Within DFT-HSE06, K$_{2}$BiTaO$_{6}$ in R$\bar{3}$m, rhombohedral is found to have a theoretical minimum vertical gap between the valence and conduction bands of 1.12 eV.

LiNiF$_{4}$ in C2, monoclinic was studied in r2SCAN+U, where its ΔH$_{f}$ equals -2.31 eV atom⁻¹.

Within DFT-r2SCAN, Ca2ZnN2 in I4/mmm is found to have a shear modulus G of 49 GPa and a Young's modulus of 124 GPa.

Within DFT-r2SCAN, glaserite-type K$_{3}$LuV$_{2}$O$_{8}$ is found to have a ΔH$_{f}$ of -2.80 eV atom⁻¹.

Within r2SCAN+rVV10, B2 HfCo in Pm-3m is found to have a theoretical band gap of 0.00 eV.

AlTaO$_{4}$ in Cmmm, orthorhombic was studied in DFT-PBE, where its theoretical density equals 7.09 g/cm^3, its formation energy ΔE$_{cp}$ relative to the most competing phases equals 68 meV/atom and its atomisation energy per atom equals 6.87 eV atom⁻¹. In the lab, AlTaO4 (alumotantite, Pbcn) shows a density of 7.47 g/cm³.

RbAgC2 in P42/mmc was studied in DD-RSH-CAM with spin-orbit coupling, where its theoretical DD-RSH-CAM minimum direct gap minus fundamental gap equals 0.00 eV.

GdPdPt$_{2}$ in P4/mmm, tetragonal was studied in DFT-r2SCAN, where its energy change ΔE on giving off solid Gd equals 3.21 eV atom⁻¹.

Within DFT-PBE, CaAlBO$_{4}$ in I$\bar{4}$, tetragonal is found to have a mean atomic volume of 11.9 Å^3/atom. As measured, CaAlBO4 (Ccc2) has a volume of 12.89 Å³/atom (diffraction).

BaCaHf$_{2}$O$_{6}$ in Pmc2$_{1}$, orthorhombic was studied in DFT-HSE06, where its theoretical minimum vertical gap between the valence and conduction bands equals 5.70 eV.

Within r2SCAN+rVV10, Pb(OH)$_{2}$ in Cmc2$_{1}$, orthorhombic is found to have a ΔH$_{f}$ of -1.12 eV atom⁻¹. Experimentally, Pb(OH)2 (phase not stated) has a formation enthalpy of -515.9 kJ/mol, or -1.069 eV/atom (298 K).

Mo$_{2}$O$_{5}$ in C2/c, monoclinic was studied in r2SCAN+U, where its ΔH$_{f}$ equals -1.92 eV atom⁻¹.

Li2FeO3 in Fddd was studied in r2SCAN+U, where its net magnetization equals 0.00 μB/atom.

Within DFT-r2SCAN, Li$_{5}$Nd$_{4}$LuSe$_{2}$S$_{8}$ in P$\bar{1}$, triclinic is found to have a ΔH$_{f}$ of -2.02 eV atom⁻¹.

Ac$_{2}$C$_{2}$Te in C2/m, monoclinic was studied in DFT-r2SCAN, where its theoretical density equals 7.66 g/cm^3, its atomisation energy per atom equals 5.84 eV atom⁻¹ and its density of states at the Fermi level equals 0.35 per eV per atom.

Within DFT-r2SCAN, Mn4Fe3ZnC2 in P4/mmm is found to have a net magnetization of 2.06 μB/atom.

PdF2 in R-3m was studied in DFT-r2SCAN, where its net magnetization equals 0.67 μB/atom.

Pb$_{2}$(C$_{2}$O$_{4}$)Cl$_{2}$ in C2/m, monoclinic was studied in r2SCAN+rVV10, where its ΔH$_{f}$ equals -1.38 eV atom⁻¹.

Ac$_{2}$Cu$_{2}$O$_{5}$ in P4/mbm, tetragonal was studied in r2SCAN linear response, where its Curie-Weiss temperature from linear response equals -164 K.

Within r2SCAN+U, ZnMn$_{4}$O$_{5}$ in I$\bar{4}$, tetragonal (gap: HSE06, wavelength: 589, thickness: 500) is found to have a theoretical Kane energy at the minimum direct band gap of 0.41 eV.

KCoO$_{2}$ in P3$_{1}$21, trigonal was studied in r2SCAN+U, where its site magnetic moment (max.) equals 2.67 μB, its saturation magnetisation μ_0M_s equals 0.00 T and its magnetic energy difference ΔE = E$_{other}$ − E$_{FM}$ (lowest-energy other order) equals -255 meV per magnetic atom.

Within DFT-HSE06, CsRbS$_{3}$ in Cmc2$_{1}$, orthorhombic is found to have a theoretical minimum vertical gap between the valence and conduction bands of 2.56 eV.

In17Mo4S32 in R3m was studied in DFT-r2SCAN, where its mean atomic volume equals 22.4 Å^3/atom.

Within an optimally tuned hybrid with spin-orbit coupling, stillwellite-type BaBPO$_{5}$ is found to have a theoretical band gap of 9.43 eV.

Within r2SCAN, on the structure from r2SCAN, AcBC$_{2}$N$_{2}$ in P$\bar{1}$, triclinic is found to have an electronic contribution to the dielectric constant (r2SCAN) of 7.77.

Within DFT-r2SCAN, MgNi(CO$_{3}$)$_{2}$ in R$\bar{3}$, rhombohedral (remark: the magnetic order is undecided) is found to have a net magnetization of 0.20 μB/atom.

CePt$_{4}$Al$_{4}$ in I4/m, tetragonal was studied in DFT-r2SCAN, where its theoretical density equals 9.89 g/cm^3, its formation energy ΔE$_{cp}$ relative to the most competing phases equals 128 meV/atom, its atomisation energy per atom equals 5.57 eV atom⁻¹ and its density of states at the Fermi level equals 0.37 per eV per atom.

RbSc(CO$_{3}$)$_{2}$ in R$\bar{3}$m, rhombohedral was studied in r2SCAN+rVV10, where its bulk modulus B$_{0}$ equals 57 GPa.

Within DFT-r2SCAN, Ba$_{5}$Cu$_{2}$Sb$_{2}$Te$_{3}$ in R$\bar{3}$m, rhombohedral is found to have a net magnetization of 0.00 μB/atom.

Sc$_{2}$TiNi$_{3}$Si$_{3}$ in Amm2, orthorhombic was studied in DFT-PBE, where its net magnetization equals 0.00 μB/atom.

Within DFT-HSE06, TlLuHgSe$_{3}$ in Cmcm, orthorhombic is found to have a theoretical minimum vertical gap between the valence and conduction bands of 2.22 eV.

Within DFT-r2SCAN, MgSO4 in I-4 is found to have a theoretical density of 1.95 g/cm^3, a formation energy ΔE$_{cp}$ relative to the most competing phases of 63 meV/atom and an atomisation energy per atom of 4.73 eV atom⁻¹. As measured, MgSO4 (Cmcm) has a density of 2.93 g/cm³. As measured, MgSO4 (phase not stated) has a cohesive energy of 2708.1 kJ/mol (298.15 K, atomisation enthalpy at 298 K).